Computed values

When ScSb (Fm-3m) is measured, the volume is 25.14 Å³/atom (diffraction).
Q: What does PET-OMAD-S (machine-learned potential) give for NaCl-type ScSb?
A: The volume is 24 Å³/atom.

Q: What does GW (G₀W₀@r²SCAN) give for InAl3AsSb3 (R3m) (at the lattice parameters of GaAl3AsSb3)?
A: The calculated smallest direct gap is 0.677 eV.

Task: estimate the HSE06 result for Cr5Cu (Cmmm) (remark: without LO-TO splitting).
Answer: highest zone-center phonon frequency 366 cm-1

Task: estimate the PBEsol result for KNaPbHgCl6 (R3).
Answer: hole mass (harmonic mean over directions) 0.928 m_e, shear modulus (Hill average) 6.18 GPa, Young's modulus (Hill average) 17.21 GPa, elastic constant C11 36.76 GPa, elastic constant C12 24.92 GPa and elastic constant C13 21.46 GPa

Q: What does HSEsol give for TaMoPt2Al4 (Pmmm)?
A: The density of states within about 0.2 eV of the Fermi level is 0.326 states/eV per atom.

Task: estimate the PBEsol result for Hf2Zr2CN3 (P-3m1).
Answer: elastic constant C33 563.0 GPa, elastic constant C44 129.5 GPa, Poisson's ratio (Hill average) 0.240, longitudinal speed of sound in a polycrystal 6.769 km/s, transverse speed of sound in a polycrystal 3.957 km/s and elastic Debye temperature 573.5 K

In experiments on unstrained Ga2S3 (Cc), the band gap is 3.4 eV.
Task: estimate the HSE06 result for hexagonal Ga2S3 (ε_biax = +1% in the (0001) plane).
Answer: calculated smallest direct gap 2.924 eV

Q: What does PBEsol give for Sc4SnC2Sb (P-6m2)?
A: The elastic constant C33 is 200.1 GPa, the elastic constant C44 is 60.86 GPa, the Poisson's ratio (Hill average) is 0.229, the longitudinal speed of sound in a polycrystal is 6.094 km/s, the transverse speed of sound in a polycrystal is 3.615 km/s and the elastic Debye temperature is 458.0 K.

Q: What does MACE-MPA-0 (machine-learned potential) give for BaSrTa2O6 (P4/mmm)?
A: The bulk modulus is 171 GPa.

Task: estimate the HSE12 result for CsPbTlCl6 (P312).
Answer: calculated smallest direct gap 3.579 eV

Task: estimate the PBEsol result for WPt2Ni (I4/mmm).
Answer: phonon-limited resistivity at 300 K 22 μΩ cm

Q: What does optPBE-vdW give for AuAgSb4 (P2/m)?
A: The density of states within about 0.2 eV of the Fermi level is 0.508 states/eV per atom.

Task: estimate the r2SCAN result for ordered Ge0.25Si0.75 (Cc) (uniaxial [100] strain of +3%).
Answer: density of states within about 0.2 eV of the Fermi level 0.057 states/eV per atom, energy relative to the unstrained cell 8.509 meV/atom and uniaxial stress, positive in tension 4.744 GPa

Q: What does PBEsol+SOC give for ThOsH6 (R-3m)?
A: The mean electron effective mass is 0.69 m_e.

Task: estimate the DD-RSH-CAM result for HfTa2WO10 (P4mm) (sheared by +5.4% between the [110] and [001] axes).
Answer: calculated band gap 4.6 eV

Q: What does r2SCAN give for PdF4 (Fdd2) (ε_biax = +0.8% in the (001) plane)?
A: The longest distance from Pd to its first shell of neighbours is 2.027 Å and the strain normal to the (001) plane is -1.138 %.

Task: estimate the M06-2X result for Rb2FCl (R-3m) (at the lattice parameters of Cs2FCl).
Answer: calculated band gap 7.6 eV

Task: estimate the TM result for Ba2ZnH6 (P-3m1).
Answer: volume 13 Å³/atom

Q: What does HSE06 give for CdPbSe2 (P4/mmm)?
A: The bulk modulus is 56 GPa.

Task: estimate the r2SCAN result for TiRuAl2 (Fm-3m).
Answer: volume 14 Å³/atom

Task: estimate the AM05 result for RbO2Cl (Cmcm).
Answer: volume 21 Å³/atom

Task: estimate the PBEsol+DMFT result for PdPtSn4 (P4/mmm).
Answer: largest lasting moment of a d shell in the paramagnet 0.015 μB, largest instantaneous moment of a d shell 0.712 μB and mass enhancement of the quasiparticles 1.004

Q: What does HISS+SOC give for Ba2SrCaAg (P4/mmm)?
A: The density of states within about 0.2 eV of the Fermi level is 0.964 states/eV per atom.

Q: What does Stillinger-Weber (force field) give for ordered ZnS0.5Se0.5 (R3m) (ε_biax = +2% in the (0001) plane)?
A: The volume is 22 Å³/atom.